Calculated properties

* HfCu₂As₂ (P3̄m1, #164): r2SCAN+rVV10 volumetric mass density 9.03 g/cc, ΔE vs. competing phases 26 meV atom⁻¹, cohesion energy 4.71 eV/atom, electronic density of states at the Fermi level N(EF) 0.12 per eV per atom
* Co2PtCu (P-3m1): r2SCAN cell volume per atom 12 Å3/atom
* La₂AuO₂ (I4/mmm, #139), (103) slab: r2SCAN+rVV10 E_surf 0.9 J/m²
* Rh5AuZn4 (P4/mmm): r2SCAN cell volume per atom 14 Å3/atom
* Tb₂W₂Si₂C (C2/m, #12): PBEsol (remark: 4f moments left out) magnetization M 0.0 μB/atom
* La₃SnCN (P4mm, #99): r2SCAN cell volume per atom 26 Å3/atom
* hexagonal 4H-SiC with Al at a doping level of 10^19.9 cm⁻³ (growth conditions: 1900 °C, anion share 1): VASP (PBEsol) log₁₀ of the hole density in cm⁻³ 19.25, log₁₀(compensating charge density/cm⁻³) 15.24, solute supersaturation Δμ -0.497 eV
* PbZr3Si4O16 (P-4m2): r2SCAN, of the electrons alone, at long wavelengths real part of the refractive index 2.018, linear birefringence 0.008
* TiN/HfO₂/SiO₂ (t_HfO₂ = 1.8 nm, t_SiO₂ = 0.5 nm, O plane with 3 N, contact plane with 4 W): PBEsol work of separation W_sep 7.43 J/m²
* LuTeBr (C2/m): r2SCAN+D4 volumetric mass density 6.19 g/cc, ΔE vs. competing phases 35 meV atom⁻¹
* ThRuSi₂ (Cmcm, #63): r2SCAN magnetization M 0.0 μB/atom
* H in W containing 10 ppm Ru at 250 °C: our DFT code (LDA) binding energy to the trap 0.354 eV, log10 of the permeability P in mol m^-1 s^-1 Pa^-0.5 -15.44
* ThAlSiN (P4/nmm, #129): r2SCAN+rVV10 formation enthalpy -1.1 eV/atom
* Ac2Ti2O7 (Fd-3m): r2SCAN volumetric mass density 7.31 g/cc, ΔE vs. competing phases 145 meV atom⁻¹, cohesion energy 6.79 eV/atom
* langbeinite-type K₂Mg₂Be₃F₁₂: r2SCAN cell volume per atom 13 Å3/atom; vs measured: volume 12.67 Å³/atom (diffraction)
* ThRuSi (P4/nmm): PBE formation enthalpy -0.8 eV/atom
* C15 LaRh₂ (Fd3̄m, #227), (111) slab: PET-MAD ΔE_ads of undissociated CH₄ (relaxed and computed with an ML potential) -0.21 eV, MLIP energy of adjacent coadsorbed CH₄ fragments (MLIP-relaxed structures) -0.61 eV
* CaAc₃ (Pm3̄m, #221): PBE volumetric mass density 6.78 g/cc, cohesion energy 3.22 eV/atom, electronic density of states at the Fermi level N(EF) 1.50 per eV per atom
* F on a 3-fold site in a 4 nm HfO₂ film over a 1 nm SiO₂ interfacial layer with a +0.2 V dipole layer: VASP (HSE06 single points, Freysoldt) E_binding 0.000 eV, log10 of the gate threshold voltage drift in mV 0.0939, log₁₀ of the gate current density Jg in A/cm² -4.31, log10 of the random telegraph noise in µV 2.45
* CaZrNb₂N₄ (R3̄m, #166), (011̄8) slab: PBE work function 2.5 eV
* YAlF6 (R-3m): r2SCAN volumetric mass density 4.55 g/cc, cohesion energy 5.64 eV/atom
* K2Th5Si12 (Immm), (001) surface: PBE work function 1.5 eV
* La3CuGeSe7 (P63): r2SCAN shear modulus 29 GPa, E-modulus 73 GPa
* RbInCl₂F₂ (P4/mmm, #123): r2SCAN+rVV10 calculated min. direct gap 4.28 eV